DFT results

Compound, Space group, System, experiment, Method, V/N [Å³/atom]
FeCo2Pt, Cm, -1.5% uniaxial strain along [001], -, PBE, 12.4
CuIr, "P-6m2, hexagonal", -, -, PBE, 13.6
rock-salt stannous selenide, -, -, volume = 27.27 Å³/atom (diffraction), PBEsol, 26.2
Si4C3Ge, "Amm2, orthorhombic", under uniaxial strain of -1% in the [001] direction, -, r2SCAN, 12.5
AuNb3, "Pm-3n, cubic", -, volume = 17.56 Å³/atom (diffraction), SevenNet-0 (machine-learned potential), 18.2
Al2Au2Th, "P4/nmm, tetragonal", "(110) biaxial strain, ε = +0.75%", -, PBEsol, 19.9
Zr2Hf2N3, "R3m, rhombohedral", "(10-10) biaxial strain, ε = -0.75%", -, PBE, 13.5
WTiLiO5, "Amm2, orthorhombic", under uniaxial strain of -1.5% in the [001] direction, -, CHGNet 0.3.0 (machine-learned potential), 12.0